compound, symmetry, case, method, remark, result, measured
orthorhombic In₂SrO₄, #40, -, SevenNet-l3i5+D3(BJ) (machine-learned potential), -, volume per atom 17.7 Å3/atom, In2SrO4 (Pnma): volume 13.10 Å³/atom (diffraction)
monoclinic TiK₂Br₄I₂, #12, pressure: 1.5 GPa, PBEsol, -, hole effective mass (harmonic mean over directions) 0.748 m0; median of the optical transition energies 3.280 eV, -
hexagonal BiAlRu₃Y, #187, -, PET-OMat-S (machine-learned potential), -, volume per atom 19.1 Å3/atom, -
cubic UAs, #221, -, r2SCAN, -, N(E) within ~0.2 eV of E_F 0.655 states/eV per atom; ⟨v_F⟩ 1.624 10⁵ m/s; degree of spin polarisation around E_F 90.44 %; maximum atom-resolved spin moment 2.791 μ_B, "UAs (NaCl type, Fm-3m): ordered moment 2.1 μB (for U, type f1 magnetic phase, neutron diffraction)"
hexagonal Pb₃S₂Te, #186, -, SevenNet-0 (machine-learned potential), without LO-TO splitting, highest Γ-point phonon frequency 217 cm-1, -
Sr2ZrNbO6, Fm-3m, -, r2SCAN, -, calculated energy gap 0.00 eV, -
cubic InCoFeZr, #216, -, PET-OMat-S (machine-learned potential), -, E_f -0.16 eV/atom, -
orthorhombic HgMgCd₄Se₄Te₂, #25, pressure: 3 GPa, HSE06, -, volume per atom 29.0 Å3/atom, -
triclinic CsGeS₃, #2, -, PET-OMat-S (machine-learned potential), -, E_f -0.68 eV/atom, -
Li2MgI4, P2/m, -, r2SCAN, -, energy relative to the Cmmm ordering 54.29 meV/atom, -
tetragonal MnScSi, #129, -, LDA, -, calculated energy gap 0.00 eV, -
monoclinic C₄OS₅, #7, pressure: 4 GPa, PET-MAD-S 1.6+D3(BJ) (machine-learned potential), -, volume per atom 15.1 Å3/atom, "C4OS5 (Pc) at ambient pressure: volume 18.66 Å³/atom (294 K, diffraction)"
trigonal Zn₃SiGe₂C₃S₃, #157, "P31m ordering, 33% unlike pairs", PBEsol, -, volume per atom 14.6 Å3/atom, -
tetragonal Au₃Pd₄Cr, #139, FM, LDA, -, N(E) within ~0.4 eV of E_F 0.804 states/eV per atom; degree of spin polarisation around E_F 46.16 %; maximum atom-resolved spin moment 2.972 μ_B, -
rhombohedral AuCa₂P, #160, -, PBEsol, doubtful, ε_∞ (isotropic average) 13.75; mean long-wavelength refractive index 3.708, -
rhombohedral CuBiO₂, #166, -, HSE06, without LO-TO splitting, highest Γ-point phonon frequency 626 cm-1, -
tetragonal Ni₁₂Pt₃Fe, #123, pressure: 2 GPa, r2SCAN, -, unit cell dimension a 3.592 angstrom; c-axis length 14.30 angstrom; ρ 12.11 g/cc; mean nearest-neighbor separation 2.510 angstrom; min. Pt–1NN distance 2.540 angstrom; longest center-to-vertex distance in the Pt coordination polyhedron 2.575 angstrom, -
Fe2CoPt3, Cmmm, at 5 GPa, r2SCAN, -, total magnetic moment per atom 1.57 Bohr magnetons per atom, -
tetragonal Ni₂La₃N₆, #139, -, PBEsol, -, volume per atom 12.9 Å3/atom, -
monoclinic AlCoCl₆, #15, -, DSH, -, calculated energy gap 5.10 eV, -
orthorhombic benzene (C₆H₆), -, "ε_biax = +2.25% in the (010) plane, all other strains zero", LDA, -, calculated E_g (direct) 4.367 eV, unstrained C6H6 (Pbca): band gap 8.0 eV (upper end of the quoted range of measured gaps)
monoclinic Sc₄PAsBi₂, #10, -2% equibiaxial strain in (010), r2SCAN, -, "N(E) within ~0.2 eV of E_F 0.202 states/eV per atom; energy difference ΔE with respect to the unstrained lattice 9.510 meV/atom; average in-plane normal stress (+ tensile, − compressive) -3.309 GPa", -
Lu2Rh5B4, Fmmm, -, r2SCAN, -, unit cell dimension a 5.389 angstrom; cell parameter along the b axis 9.548 angstrom; c-axis length 11.27 angstrom; ρ 10.40 g/cc; mean nearest-neighbor separation 2.268 angstrom, -
hexagonal Cu₆PtCo, #187, -, rMS-RPBEl, -, E_f 0.02 eV/atom, -